Formula	Space group	System	Functional	Remark	Result	experiment
Li6MgCl8 Suzuki phase	-	neutral missing Cl atom (V_Cl) (5-fold site), supercell of 30 atoms	DFT-PBE	-	total magnetization of the cell 1 μB; largest single-site spin moment (m_max) 0.533 μB	-
monoclinic ordered Ge1.5Si1.5N4	Pm, monoclinic	Al incorporated on the Si sublattice (Al_Si) (site 1 of 3), 1/6 substitution	DFT-PBE	doubtful: it includes the strain energy of another functional's geometry	substitutional energy 0.88 eV	-
trigonal TiMo7N8	P3m1, trigonal	P incorporated on the N sublattice (P_N) (site 2 of 4), 1/16 substitution	DFT (r2SCAN)	-	substitutional energy 2.01 eV	-
monoclinic AgBi2S3Br	P2_1/m, monoclinic	-	HSE06@PBE	-	calculated energy gap 1.41 eV	-
orthorhombic Ta3CN2(010) slab	Imm2, orthorhombic	9.0 Å slab	DFT-PBEsol	-	DOS within ~0.2 eV of E_F 0.503 states/eV per atom	-
hexagonal barium silicide	P6/mmm, hexagonal	-	r²SCAN+SOC	-	calculated energy gap 0.00 eV	BaSi2 (orthorhombic, BaSi2 type, Pnma): band gap 1.3 eV (300 K, indirect; one of two listed values)
PdNiGeSi	Pmn21	-	DFT-PBE	-	DOS within ~0.2 eV of E_F 0.275 states/eV per atom	-
Al2Cu	P-3m1	-	EAM (force field)	-	V/N 13.8 Å^3/atom	Al2Cu (I4/mcm): volume 14.96 Å³/atom (diffraction)